First-principles data

Crystal & Symmetry & System & lab value & Functional & Calculated E$_{g}$ [eV] \\
\hline
trigonal ordered MgS$_{0.5}$Te$_{0.5}$ & P3m1, No. 156 & - & - & SCAN & 2.08 \\
monoclinic ordered Rb$_{0.5}$K$_{0.5}$H$_{2}$N & Pm, No. 6 & -1.5% [100] uniaxial strain & - & HSE06 & 3.67 \\
rhombohedral ordered MnZr$_{0.5}$Ti$_{0.5}$O$_{3}$ & R3, No. 146 & - & - & HSE06 & 3.36 \\
triclinic TeSe$_{5}$ & P1, No. 1 & -2% [001] uniaxial strain & - & revPBE+D3(BJ) & 0.39 \\
orthorhombic HfSiO$_{4}$ & Cmmm, No. 65 & pressurized to 3 GPa & HfSiO4 (amorphous) at ambient pressure: band gap 6.0 eV & GW (G0W0 from PBE) & 3.79 \\
tetragonal SnCdS$_{2}$ & P4/mmm, No. 123 & lattice fixed to that of SnGeS$_{2}$ & - & r2SCAN & 0.00 \\
Janus SnSSe & P3m1 & - & SnSSe (alloy, P-3m1): band gap 1.59 eV (nanostructure, diffuse reflectance) & r2SCAN+rVV10 & 1.20 \\
Y2TiSiO7 & Cm & - & - & r2SCAN+rVV10 & 4.86 \\
Ba2ZrHfO6 & Fm-3m & - & - & PBE0@PBE & 5.88 \\
AuPdSn2 & P-31m & at 4 GPa & - & WC & 0.00 \\
Ba2ZnMoO6 & Fm-3m & at 8 GPa & - & HSE06@PBE & 4.08 \\
tetragonal Pb$_{2}$TiSnO$_{6}$ & P4/mmm, No. 123 & - & - & PBE & 2.32 \\
ordered W$_{0.5}$Mo$_{0.5}$S$_{2}$ & - & sheet & - & PBE & 1.71 \\
ScInN2 & I41/amd & at 5 GPa & - & PBE & 1.70 \\
monoclinic ordered Ba$_{0.5}$Sr$_{0.5}$Sn$_{0.75}$Si$_{1.25}$ & Cm, No. 8 & -3% (001) biaxial strain & - & PBE & 0.00 \\
CdZn2Te3 & P3m1 & - & - & vdW-DF-cx & 0.88 \\